GW (G0W0@PBE) gives KMgBiH6 in P3m1 a calculated band gap of 4.1 eV.
GGA-PBE gives orthorhombic Ni2AuIn3 in Cmmm, orthorhombic (+2% [010] uniaxial strain, lateral dimensions fixed) a calculated band gap of 0.0 eV.
HSE06@PBE predicts that SnGe2Te3 in Cm (-2% biaxial strain in the (100) plane) has a calculated band gap of 0.3 eV.
PW91 predicts that cubic lutetium fluoride in Pm-3m, cubic has a calculated band gap of 6.2 eV.
r²SCAN gives trigonal InGaAlN3 in P3m1, trigonal (-0.75% isotropic strain within the (0001) plane) a calculated band gap of 1.1 eV.
GGA-PBEsol gives cubic perovskite potassium manganese fluoride (magnetic moments reversed on every other (110) plane) a calculated band gap of 1.7 eV.
HSE06@PBE predicts that defect chalcopyrite cadmium gallium selenide has a calculated band gap of 2.3 eV. In experiments on it, the band gap is 2.43 eV (single crystal, photoelectric measurements).
revPBE gives D022 Mn3Ga in I4/mmm (+3% uniaxial strain along [100]) a calculated band gap of 0.0 eV. In experiments on unstrained Mn3Ga (tetragonal DO22, I4/mmm), the band gap is 0 eV (a metal, no gap).
PBE0 gives TiSiO4 in Cmmm (+1% uniaxial strain along [001]) a calculated band gap of 3.4 eV.
AM05 gives hexagonal RuTiCN in P63mc, hexagonal (keeping the RuCrCN lattice) a calculated band gap of 0.0 eV.
rev-vdW-DF2 predicts that TiMoS2Se2 in P3m1 has a calculated band gap of 0.0 eV.
HSE06@PBE gives a freestanding sheet of indium monosulfide (+0.5% in-plane biaxial strain) a calculated band gap of 2.7 eV.
GW (G0W0@PBE) predicts that ScNbO4 in P-4m2 (at 4 GPa) has a calculated band gap of 2.9 eV. Experimentally, ScNbO4 (monoclinic wolframite-type, P2/c) at ambient pressure has a band gap of 4.8 eV (powder, UV-vis diffuse reflectance).
HSE06@PBE gives trigonal In2Ga5AlN8 in P3m1, trigonal (+1.6% isotropic strain within the (0001) plane) a calculated band gap of 1.6 eV.
GGA-PBEsol gives cubic Sr2PbMoO6 in Fm-3m, cubic (at 4.5 GPa) a calculated band gap of 0.3 eV.
PW91 gives BaAl2HfO6 in R32 a calculated band gap of 3.3 eV.
HSE06@PBE predicts that a sheet of GeSb2SeTe3 has a calculated band gap of 0.5 eV.
LDA predicts that Mg3P2 in P-3m1 has a calculated band gap of 1.1 eV. In the lab, Mg3P2 (Ia-3) shows a band gap of 1.6 eV (approximate value).
rev-vdW-DF2 gives WMo2ReS8 in Pmm2 (-2.4% uniaxial strain along [010]) a calculated band gap of 0.0 eV.
GGA-PBE predicts that B2 ScCd (at 1 GPa) has a calculated band gap of 0.0 eV.
HSE predicts that SnGeTi2O8 in Pmmm has a calculated band gap of 3.1 eV.
GGA-PBEsol predicts that rhombohedral AuNiSn2 in R3, rhombohedral has a calculated band gap of 0.0 eV.
PBE0 gives monoclinic YLuCl6 in C2, monoclinic (+1% strain applied along the [100] axis) a calculated band gap of 6.8 eV.
r²SCAN+D3(BJ)-ATM gives monoclinic NbWTi2O8 in Cm, monoclinic a calculated band gap of 0.0 eV.